V$_{6}$SnO$_{12}$ in No. 148 was studied in r2SCAN, from the optical spectrum, where its plasma frequency ω$_{p}$ of the free electrons equals 0.68 eV.
Within r2SCAN, from the optical spectrum, IrLaCa$_{2}$Sr in No. 123 is found to have a plasma frequency ω$_{p}$ of the free electrons of 3.01 eV.
MoO2 in Pnma was studied in r2SCAN, from the optical spectrum, where its plasma frequency ω$_{p}$ of the free electrons equals 2.63 eV.
Within r2SCAN, from the optical spectrum, Ti$_{4}$O$_{3}$NF$_{4}$ in No. 123 is found to have a plasma frequency ω$_{p}$ of the free electrons of 2.79 eV.
In$_{3}$GeO$_{6}$ in No. 206 was studied in r2SCAN+rVV10, from the optical spectrum, where its plasma frequency ω$_{p}$ of the free electrons equals 3.16 eV.
YCuAsO in P4/nmm was studied in r2SCAN, from the optical spectrum, where its plasma frequency ω$_{p}$ of the free electrons equals 3.59 eV.
YCa$_{3}$O$_{4}$ in No. 166 was studied in r2SCAN, from the optical spectrum, where its plasma frequency ω$_{p}$ of the free electrons equals 3.32 eV.
Within r2SCAN, from the optical spectrum, Zr$_{21}$Al$_{7}$Zn$_{2}$N$_{33}$ in No. 8 (wavelength: 555, thickness: 200) is found to have a plasma frequency ω$_{p}$ of the free electrons of 2.80 eV.
Hf$_{18}$MgLi$_{5}$N$_{24}$ in No. 164 (wavelength: 633, thickness: 10) was studied in PBEsol, from the optical spectrum, where its plasma frequency ω$_{p}$ of the free electrons equals 5.38 eV.
Within r2SCAN, from the optical spectrum, Zn$_{2}$Y$_{3}$Ca$_{2}$N$_{5}$ in No. 139 is found to have a plasma frequency ω$_{p}$ of the free electrons of 2.85 eV.
Within r2SCAN, from the optical spectrum, RhO2 in P42/mnm is found to have a plasma frequency ω$_{p}$ of the free electrons of 3.11 eV.
Within r2SCAN+rVV10, from the optical spectrum, Ag$_{4}$Ba$_{4}$Li$_{2}$K$_{2}$Po$_{3}$Te$_{9}$ in No. 25 (wavelength: 633, thickness: 10) is found to have a plasma frequency ω$_{p}$ of the free electrons of 4.27 eV.
Within r2SCAN, from the optical spectrum, Ti$_{6}$AlMgN$_{8}$ in No. 225 is found to have a plasma frequency ω$_{p}$ of the free electrons of 5.69 eV.
Within r2SCAN+rVV10, from the optical spectrum, Mn$_{2}$LuPbTe$_{8}$ in No. 156 is found to have a plasma frequency ω$_{p}$ of the free electrons of 1.36 eV.
Within r2SCAN+rVV10, from the optical spectrum, Ge$_{2}$TeCl$_{3}$ in No. 156 is found to have a plasma frequency ω$_{p}$ of the free electrons of 1.92 eV.
IrTe$_{2}$ in No. 10 (wavelength: 1550, thickness: 10) was studied in r2SCAN, from the optical spectrum, where its plasma frequency ω$_{p}$ of the free electrons equals 1.89 eV. In the lab, IrTe2 (P-3m1) shows a plasma energy of 4.84 eV (single crystal, in the basal plane, 300 K, reflectance).
Within r2SCAN, from the optical spectrum, Al$_{12}$Zn$_{12}$ScLi$_{4}$ in No. 217 is found to have a plasma frequency ω$_{p}$ of the free electrons of 3.86 eV.
Within r2SCAN, from the optical spectrum, W$_{2}$Na$_{2}$O$_{5}$N in No. 123 is found to have a plasma frequency ω$_{p}$ of the free electrons of 4.40 eV.
Ba2Pb5Te2 in P4/nmm was studied in r2SCAN, from the optical spectrum, where its plasma frequency ω$_{p}$ of the free electrons equals 3.60 eV.
Within r2SCAN, from the optical spectrum, Fe2BiO in I41/amd is found to have a plasma frequency ω$_{p}$ of the free electrons of 2.49 eV.
Y$_{3}$CaO$_{2}$N$_{2}$ in No. 123 was studied in r2SCAN, from the optical spectrum, where its plasma frequency ω$_{p}$ of the free electrons equals 4.38 eV.
Within r2SCAN+rVV10, from the optical spectrum, Pd$_{5}$Mg$_{4}$Li$_{12}$Ge$_{5}$Te$_{3}$ in No. 160 is found to have a plasma frequency ω$_{p}$ of the free electrons of 3.46 eV.
HfN in P63/mmc (wavelength: 1000, thickness: 10) was studied in r2SCAN, from the optical spectrum, where its plasma frequency ω$_{p}$ of the free electrons equals 2.55 eV. Experimentally, HfN (Fm-3m) has a plasma energy of 8.01 eV (film, 295 K, Drude-Lorentz fit to published optical spectra).
Within r2SCAN, from the optical spectrum, K4Bi2O in I4/mmm is found to have a plasma frequency ω$_{p}$ of the free electrons of 4.89 eV.